Calculated properties

r2SCAN+rVV10 run on Na3LiFeH6 in R-3c finished: G-modulus = 32 GPa, modulus of elasticity in tension = 75 GPa
r2SCAN+rVV10 run on RbNaNb2Se4 in P-3m1 finished: volumetric mass density = 5.78 g cm⁻³, cohesive energy = 4.47 eV/atom
hybrid DFT (HSE06) run on tetragonal MgGa2SiAs4 in I-42m, tetragonal finished: calculated min. direct gap = 1.55 eV, calculated E_g (with SOC) = 1.47 eV
DFT (r2SCAN) run on Cs8SnSb4 in Fd-3m finished: volumetric mass density = 4.01 g cm⁻³, formation energy ΔE_cp relative to the most competing phases = -12 meV per atom, cohesive energy = 2.04 eV/atom
DFT (r2SCAN) run on rhombohedral molybdic oxide (MoO3) in R3c, rhombohedral finished: formation energy from the elements = -2.1 eV/atom [experimental value: MoO3 (Pnma): formation enthalpy = -770 kJ/mol (298 K)]
DFT (r2SCAN) run on carobbiite (potassium fluoride) finished: average volume per atom = 19 A^3/atom [experimental value: volume = 19.11 Å³/atom (diffraction)]
r2SCANh run on tetragonal ZnAlON in I41md, tetragonal finished: calculated bandgap = 3.3 eV
r2SCAN+U run on Cu2Pd3O8 in C2/m finished: G-modulus = 52 GPa, modulus of elasticity in tension = 140 GPa
DFT (r2SCAN) run on monoclinic LiMgScWN4 in Pc, monoclinic finished: bulk elastic modulus = 115 GPa
DFT (r2SCAN) run on monoclinic Ta2Ni4Ir in C2/m, monoclinic finished: average volume per atom = 13 A^3/atom
hybrid DFT (HSE06) run on monoclinic Hg2GaCl5 in P2/c, monoclinic finished: calculated bandgap = 3.8 eV
LDA against the same mixture relaxed again run on tetragonal LuZrCdTl5 in P4/mmm, tetragonal, compare: mixture finished: formation energy with respect to competing phases (LDA) = 14 meV per atom
DFT (r2SCAN) run on AgGa2Si2AsP4 in P21 finished: net magnetization = 0.0 μB per atom
Boltzmann equation in r2SCAN+U run on Li2ZnTiO4 in I-42m, temperature: 300 finished: average lattice thermal conductivity at 300 K (r2SCAN+U) = 19.1 W/m-K, lowest directional κ_L at 300 K (r2SCAN+U, phonon BTE) = 12.83 W/m-K, r2SCAN+U Boltzmann-transport phonon thermal conductivity anisotropy factor (highest/lowest direction) at T = 300 K = 1.73, mean relative phonon linewidth at 300 K (BTE, r2SCAN+U) = 0.98 %, wave-like tunneling fraction of the lattice thermal conductivity at 300 K from the Boltzmann transport equation with r2SCAN+U = 1.23 %
r2SCAN+U run on MgMnF4 in Cmmm finished: average volume per atom = 12 A^3/atom
DFT (r2SCAN) run on cubic Mg4Se3S in P-43m, cubic finished: average volume per atom = 25 A^3/atom
DFT (r2SCAN) run on monoclinic Mg4Ni6Ge2AsO16 in C2/m, monoclinic finished: average volume per atom = 10 A^3/atom
DFT (r2SCAN) run on AlB2-type thorium disilicide finished: bulk elastic modulus = 114 GPa
DFT (r2SCAN) run on alpha-antimony(III,V) oxide finished: calculated bandgap = 2.6 eV [experimental value: band gap = 3.26 eV (powder, UV-vis absorption at room temperature)]
hybrid DFT (HSE06) run on rhombohedral Cr2ZrVO6 in R3, rhombohedral finished: calculated min. direct gap = 2.43 eV
BSE on r2SCAN run on orthorhombic trifluorosulfonium tetrafluoroborate ((SF3)(BF4)) in Pnma, orthorhombic, element: S finished: redshift of the first sulfur K-edge peak from the conduction band onset by the Bethe-Salpeter equation = 7.6 eV, linear dichroism in S K-edge XAS = 2.03 Mb
DFT-PBEsol run on WPtP in Pnma finished: bulk elastic modulus = 218 GPa
DFT (r2SCAN) run on monoclinic strontium orthotellurate (Sr3TeO6) in P21/c, monoclinic, temperature: 300 finished: r2SCAN Boltzmann-transport lattice thermal conductivity κ_l along the best-conducting direction at 300 K = 2.35 W/m-K, directionally averaged lattice thermal conductivity κ_l at 300 K for a monoisotopic composition (Peierls–Boltzmann equation, r2SCAN) = 2.10 W/m-K, Γ_4ph/Γ_total of heat-carrying phonons at 300 K (r2SCAN, BTE) = 16.4 %, MFP below which phonons contribute 50% of κ_lat at 300 K (r²SCAN, BTE) = 19.4 nm, r2SCAN phonon thermal conductivity in the a direction at 300 K from Boltzmann transport theory = 1.95 W/m-K, b-axis κ_l at T = 300 K obtained by solving the BTE with the r²SCAN functional = 2.01 W/m-K
DFT (r2SCAN) run on Sc3Pt8In19 in P63/mmc finished: minimum optical vibrational frequency = 27 cm^-1, frequency of the highest optical mode at q = 0 neglecting LO–TO splitting = 202 cm^-1, frequency of Sc vibrating in phase with its periodic images = 139 cm^-1
r2SCAN with independent particles and HSE06's gap, at long wavelengths run on cubic francium hydride (FrH) in Fm-3m, cubic finished: long-wavelength birefringence in the independent-particle approximation = 0.000, static refractive index in the independent-particle approximation = 1.77
PBEsol, with HSE06's band energies run on 1T-germanium(IV) sulfide, carriers: electrons finished: μ_n from full matrix elements, maximum over axes = 99 cm2/V·s, electron mobility perpendicular to the c axis in a tetragonal, trigonal or hexagonal crystal = 99 cm2/V·s, electron mobility μ_n parallel to c (tetragonal, trigonal or hexagonal symmetry) = 43 cm2/V·s, electron weighted mobility μ_w (mobility × DOS mass^(3/2)) = 160 cm2/V·s, electron momentum relaxation time = 18 fs, thermopower magnitude at an electron density of 10¹⁸ cm⁻³ from the same model = 490 uV/K
G₀W₀@r2SCAN run on wurtzite aluminum antimonide, start: r²SCAN finished: smallest direct energy gap from single-shot GW with r²SCAN orbitals and eigenvalues = 1.90 eV, minimum direct gap minus fundamental gap from G0W0 on top of r2SCAN = 0.00 eV [experimental value: AlSb (phase not stated): smallest direct gap = 2.38 eV (25 K)]
r2SCAN+rVV10 run on Na2YO2 in P-3m1 finished: bulk elastic modulus = 49 GPa
hybrid DFT (HSE06) run on Ba2MgB3C3O9N3 in R3 finished: net magnetization = 0.0 μB per atom
HSE06, on the structure from r2SCAN+rVV10 run on orthorhombic IrAsS in Pca21, orthorhombic finished: high-frequency dielectric constant (HSE06) = 12.40
Boltzmann equation in r2SCAN, with Co's mass set to 27 run on tetragonal magnesium cobaltite (MgCo2O4) in P4122, tetragonal, temperature: 300, mass of: Co, mass: 27.0 finished: average phonon linewidth-to-frequency ratio at 300 K from the r2SCAN Boltzmann transport equation with the mass of one element modified = 0.50 %, relative coherence contribution to the lattice thermal conductivity at 300 K (BTE, r2SCAN, one element's mass changed) = 1.92 %, four-phonon contribution to the total scattering rate of heat-carrying phonons at 300 K with one element's mass modified (BTE, r2SCAN) = 3.3 %, phonon mean free path at 50% cumulative lattice thermal conductivity at 300 K (BTE, r2SCAN, one element's mass changed) = 112.1 nm
r2SCAN+rVV10 run on rhombohedral FeCrO2(OH)2 in R3m, rhombohedral finished: G-modulus = 43 GPa, modulus of elasticity in tension = 116 GPa